Compound & Space group & Method & Volume [Å³ per atom] & observed \\
\hline
Cd2SeS & P-4m2 & GGA-PBEsol & 26.5 & - \\
Mg4La2PtCu & Amm2 & LDA & 21.9 & - \\
Cu2Ni2Ag & Fmm2 & EAM (force field) & 12.8 & - \\
AgIn2AsTe2 & I-4m2 & optB88-vdW & 33.2 & - \\
Zn2Hg2SeTe3 & P1 & N12 & 30.2 & - \\
AuPtScMg & F-43m & MACE-MPA-0 (machine-learned potential) & 17.9 & - \\
Ti3VN2 & Imma & GFN1-xTB (tight binding) & 10.9 & - \\
MgK2H4 & I4/mmm & PBEsol+D3(BJ) & 14.6 & volume 15.82 Å³/atom (diffraction) \\
SnZnCo & Ama2 & MACE-MPA-0 (machine-learned potential) & 17.3 & - \\
Pd6Sc3In2Y & Immm & r²SCAN & 18.2 & - \\
Bi2Sr3BaS & I4mm & r²SCAN & 39.2 & - \\
Au3PtB4 & C222 & r²SCAN & 14.3 & - \\
Pb3PdBa & Fmm2 & GGA-PBEsol & 29.1 & - \\
Sn4ZnCo2 & R-3m & GGA-PBEsol & 18.7 & - \\
vacancy-ordered double perovskite TiRb2Br6 & - & PET-OMat-S+D3(BJ) (machine-learned potential) & 31.8 & - \\
AlMn2 & Fmmm & MACE-MPA-0 (machine-learned potential) & 11.7 & - \\